crystal  symmetry  experimental value  functional  result
MgZnSn2  P4/mmm  -  r²SCAN  shortest Mg–Sn distance 3.11 Å; shortest Zn–Sn distance 3.11 Å
CH2HgN5  #14  -  r²SCAN+rVV10  electron band mass 0.87 m_e
Ti4GaSe8  #216  -  r²SCAN  density of states at the Fermi level 0.20 per eV per atom
Zn4Au3  #71  -  r²SCAN  shear modulus G 20.0 GPa; Young modulus 56.9 GPa; Poisson's ratio 0.42; ρ_calc 13 g/cm3; bulk modulus under hydrostatic loading 119 GPa; universal anisotropic index 8.3
Zn3Rh4Ta2  #12  -  r²SCAN  reflectivity (450 nm) 53 %; reflectivity (550 nm) 53 %; reflectivity (633 nm) 54 %; reflectivity (650 nm) 54 %
ordered Mg0.75Zn0.25Te  #215  -  r²SCAN + spin-orbit coupling  VB split-off energy 0.83 eV; hole-band spin splitting 0.00 meV; CB spin splitting 0.00 meV
CaSr2N  #71  -  r²SCAN+rVV10  density of states at the Fermi level 0.53 per eV per atom
Ni8BAs2  #12  -  r²SCAN  mean net atomic charge of Ni from Bader analysis 0.08 e; mean net atomic charge of B from Bader analysis -0.19 e; mean net atomic charge of As from Bader analysis -0.22 e
Sr2HCl2F  #115  -  r²SCAN  electron effective mass for density of states calculations 0.55 m_e; CB effective density of states at 300 K 1e+19 cm⁻³; energy separation between the two lowest conduction bands 1.03 eV; effective hole mass 4.1 m_e; hole density-of-states effective mass 9.7 m_e; valence-band effective DOS at 300 K 7.6e+20 cm⁻³
MoSe2  #187  MoSe2 (P63/mmc): hole mass = 0.6 m_e (monolayer, 80 K, micro-ARPES); MoSe2 (phase not stated): hole mass = 0.67 m_e (monolayer, spin-resolved, lighter of two spin-split valence bands)  r²SCAN+rVV10  valence-band hole effective mass within the ab plane 1.5 m_e; hole effective mass along the c axis 0.89 m_e
CsClO2  #63  -  r²SCAN  C44 8.0 GPa; C55 5.2 GPa; C66 8.5 GPa
RbAuS2O8  #2  -  r²SCAN  O 2p orbital occupancy per atom 4.8; normalized first moment of the occupied O 2p projected density of states about the VBM -3.10 eV
Zn2CuPd4Y  #166  -  r²SCAN  interband imaginary permittivity ε″ at 3 eV 10; interband imaginary permittivity ε″ at 5 eV 4.9
C7H14ClN10O6Sm  #2  -  r²SCAN+rVV10  atomic volume 9.5 Å³/atom
Zn11Sc3  #71  -  r²SCAN  mean Sc Bader volume 12.1 Å3; mean Zn Bader volume 17.0 Å3
CoRbH3  #194  -  r²SCAN  mean Rb Bader volume 28.2 Å3; mean Co Bader volume 12.8 Å3; mean H Bader volume 9.1 Å3
WRh5Ir4  P1  -  r²SCAN  ħω_p (intraband, unscreened) 4.99 eV; lowest principal unscreened plasma frequency 4.43 eV; plasmonic quality factor −ε_1/ε_2 at 633 nm 0.59; solar-weighted absorptance of an optically thick sample 22 %; luminous transmittance T_lum for a 10 nm thin film 9 %; hyperbolic window width 0.00 eV
PaLi3O4  #139  -  r²SCAN shifted to the HSE06 gap + spin-orbit coupling  photon energy hν at the 1 per micron onset of direct absorption 5.35 eV; calculated E_onset − E_g 0.66 eV; photon energy hν at the 10 per micron onset of direct absorption 6.18 eV; direct absorption coefficient at 589 nm 0.00 per μm; maximum theoretical PV efficiency for a 0.5-micrometer-thick absorber (direct absorption only) 0.0 %
Pb3YbCa2Li3  #187  -  r²SCAN  magnitude of the Yb spin magnetic moment with spin-orbit coupling 0.20 Bohr magnetons
ZrPt7Si2  I4/mmm  -  r²SCAN  shear modulus G 88.9 GPa; Young modulus 237 GPa; Poisson's ratio 0.33; ρ_calc 15.9 g/cm3; bulk modulus under hydrostatic loading 234 GPa; universal anisotropic index 0.45
Fe5Sc2SiB2  #55  -  r²SCAN  magnetization M 0.00 μB/atom
C13H20Br2N4Ni  #2  -  r²SCAN+rVV10  mean net atomic charge of N from Bader analysis -0.85 e; mean net atomic charge of H from Bader analysis 0.06 e; mean net atomic charge of Ni from Bader analysis 1.07 e; mean net atomic charge of C from Bader analysis 0.19 e; mean net atomic charge of Br from Bader analysis -0.62 e
C16H16Np  P21/c  -  r²SCAN+rVV10  saturation magnetization 0.11 T
V2BaTeO8  #14  -  r²SCAN  bulk modulus divided by modulus of rigidity 1.89; longitudinal sound velocity 3.91 km/s; transverse wave speed c_T 2.18 km/s; Debye sound velocity v_D 2.42 km/s; Debye temperature θ_D 292 K; lower limit of lattice thermal conductivity 0.75 W m⁻¹ K⁻¹
SnMnF6  #225  -  r²SCAN+U  electron band mass 0.59 m_e
GaRu3Nb2  #65  -  r²SCAN  shortest Nb–Ru distance 2.67 Å; shortest Ru–Ga distance 2.68 Å
Tl4VSe4  I-42m  -  r²SCAN+rVV10  bare plasma frequency ω_pl 1.19 eV; v_F,rms 2.74 ×10⁵ m/s; product of resistivity and mean free path 97.0 ×10⁻¹⁶ Ω m²; minimum unscreened plasma frequency 1.04 eV; ħω_p (max) 1.26 eV; figure of merit ρλ along the optimal transport axis 81.8 ×10⁻¹⁶ Ω m²
ZnCuCo2Sc4  #166  -  r²SCAN + spin-orbit coupling  m_orb(Co) for M ∥ c 0.048 Bohr magnetons; m_orb(Cu) for M ∥ c -0.002 Bohr magnetons; orbital magnetic moment of cobalt with spins along the a axis 0.048 Bohr magnetons; orbital magnetic moment of copper with spins along the a axis -0.002 Bohr magnetons
ZnGeSe2  #156  -  r²SCAN+rVV10  bulk modulus divided by modulus of rigidity 1.96; longitudinal sound velocity 4.06 km/s; transverse wave speed c_T 2.24 km/s; Debye sound velocity v_D 2.49 km/s; Debye temperature θ_D 260 K; lower limit of lattice thermal conductivity 0.58 W m⁻¹ K⁻¹
Zn6ZrSc  #38  -  r²SCAN  reflectivity (450 nm) 49 %; reflectivity (550 nm) 54 %; reflectivity (633 nm) 54 %; reflectivity (650 nm) 55 %
Mo3Ti2Si4  #14  -  r²SCAN  absorption cross section per particle volume (C_abs/V) for a small sphere immersed in water, 400 to 700 nm 15 μm²/μm³; absorption cross section per particle volume (C_abs/V) for a small sphere immersed in water, 700 to 1350 nm 5.6 μm²/μm³
EuCs4Br6  #167  -  r²SCAN+rVV10 shifted to the HSE06 gap  photon energy hν at the 1 per micron onset of direct absorption 3.66 eV; calculated E_onset − E_g 0.48 eV; photon energy hν at the 10 per micron onset of direct absorption 7.61 eV; direct absorption coefficient at 589 nm 0.00 per μm; maximum theoretical PV efficiency for a 0.5-micrometer-thick absorber (direct absorption only) 0.9 %